{"formula": "BiCdCs", "sg": "P4/nmm, No. 129", "case": "shear strain of +5.4% between the [100] and [001] directions", "xc": "DFT-r2SCAN", "electronic DOS in a window of about ±0.2 eV centered on the Fermi energy [states/eV per atom]": 0.092, "energy difference ΔE with respect to the unstrained lattice [meV per atom]": 1.637, "stress in shear [GPa]": 0.257}
{"formula": "LaAs2O4I", "sg": "P4/mmm", "xc": "DFT (LDA)", "formation enthalpy [eV atom⁻¹]": -1.96}
{"formula": "AlInScZr", "sg": "I4/mmm, No. 139", "xc": "DFT-r2SCAN", "remark": "without LO-TO splitting", "ω_max(Γ) [cm^-1]": 303}
{"formula": "Sn2BeMgP2As2", "sg": "P1, No. 1", "case": "under biaxial strain of +2% in the (001) plane", "xc": "DFT-HSE06", "remark": "without LO-TO splitting", "ω_max(Γ) [cm^-1]": 508}
{"formula": "GaY2Sc3N6", "sg": "P3m1, No. 156", "case": "keeping the Sc3In2GaN6 lattice", "xc": "DFT-PBEsol", "static dielectric constant ε0": 12.7}
{"formula": "bismuth thioiodide", "sg": "P2_1/m, No. 11", "case": "keeping the BiSBr lattice", "xc": "HSE06+D3", "average nearest-neighbor distance [Å]": 2.802, "mean distance between the iodine site and the 3 closest atoms [Å]": 3.211}
{"formula": "ScZnGaO4", "sg": "Imma", "xc": "DFT-PBEsol", "average volume per atom [Å³ per atom]": 11.1}
{"formula": "double antiperovskite Na6OSI2", "xc": "HSE06+BSE", "589 nm refractive index with excitonic contributions included": 2.194}
{"formula": "GaAsO3", "sg": "R3m, No. 160", "xc": "DFT-PBEsol", "bulk modulus B [GPa]": 94}
{"formula": "GaBiF6", "sg": "R-3, No. 148", "xc": "DFT-PBEsol", "average volume per atom [Å³ per atom]": 15.3}
{"formula": "GaPd", "sg": "Pnma, No. 62", "case": "keeping the PdSn lattice", "xc": "DFT-HSE06", "calculated electronic band gap [eV]": 0.00}
{"formula": "CdZnSSe", "sg": "Pmn21", "xc": "DFT-r2SCAN", "average volume per atom [Å³ per atom]": 24.0}
{"formula": "Ga2AlLi3O6", "sg": "C2/m, No. 12", "xc": "CAM-B3LYP", "calculated electronic band gap [eV]": 9.86}
{"formula": "Ti3SeS5", "sg": "P31m, No. 157", "xc": "r2SCAN+D3(BJ)", "ρ_calc [g/cc]": 3.611, "average nearest-neighbor distance [Å]": 2.423, "cell length a [Å]": 5.932, "unit-cell edge length c [Å]": 5.779, "average distance from Se to its 3 nearest neighbors [Å]": 2.547, "average distance from S to its 3 nearest neighbors [Å]": 2.415}
{"formula": "Ga2Sc2InYN6", "sg": "Cm, No. 8", "xc": "RS-DDH", "calculated Eg^dir [eV]": 2.767}
{"formula": "AlTiNb2C2", "sg": "P6_3mc, No. 186", "xc": "DFT-PBEsol", "ρ(300 K) [μΩ·cm]": 23.7}
{"formula": "PtSr2Se", "sg": "R-3m, No. 166", "xc": "DFT-r2SCAN", "cell length a [Å]": 4.379, "mean distance between the strontium site and the 6 closest atoms [Å]": 3.106}
{"formula": "magnesium ditantalate", "sg": "C2/m, No. 12", "xc": "DFT-HSE06", "ρ_calc [g/cc]": 7.184, "average nearest-neighbor distance [Å]": 1.878, "cell length a [Å]": 9.842, "b-axis length [Å]": 3.763, "unit-cell edge length c [Å]": 6.669, "angle between the a and c axes of the conventional cell [°]": 115.5}
{"formula": "FeCe3N", "sg": "Pm-3m, No. 221", "xc": "DFT-PBEsol", "remark": "not the ground state", "c44 [GPa]": 14.33, "largest local magnetic moment (spin contribution) [μ_B]": 2.793, "Voigt-Reuss-Hill Poisson ratio ν_VRH": 0.352, "polycrystalline P-wave velocity [km s⁻¹]": 3.875, "polycrystalline shear wave velocity [km s⁻¹]": 1.854, "θD from elastic constants [K]": 225.0}
{"formula": "β-cristobalite silicon(IV) oxide", "sg": "I-42d, No. 122", "case": "shear strain of +1.5% between the [110] and [001] directions", "xc": "DFT-HSE06", "calculated Eg^dir [eV]": 7.577, "energy difference ΔE with respect to the unstrained lattice [meV per atom]": 0.310, "stress in shear [GPa]": 0.418, "observed": "unstrained SiO2 (P42/mnm): optical gap = 8.75 eV (single crystal, 290 K, optical absorption threshold)"}
{"formula": "rocksalt strontium monoxide", "xc": "r2SCAN+rVV10", "ρ_calc [g/cc]": 5.066, "average nearest-neighbor distance [Å]": 2.570, "cell length a [Å]": 5.141, "average distance from Sr to its 4 nearest neighbors [Å]": 2.570, "observed": "density = 5.1 g/cm³ (cubic, 298 K), a = 5.14 Å (rock salt, 298 K)"}
{"formula": "Pb4SSe2Te", "sg": "P4/mmm, No. 123", "case": "under biaxial strain of +0.5% in the (001) plane", "xc": "DFT-r2SCAN", "remark": "without LO-TO splitting", "ω_max(Γ) [cm^-1]": 180}
{"formula": "SnGeAs2", "sg": "I-42d, No. 122", "xc": "DFT-r2SCAN", "remark": "doubtful: it relaxed to a cell whose proportions differ from the given one's by over 8%", "average volume per atom [Å³ per atom]": 25.6}
{"formula": "TaW2MoP4", "sg": "Amm2", "xc": "DFT-PBEsol", "θD from elastic constants [K]": 491.4}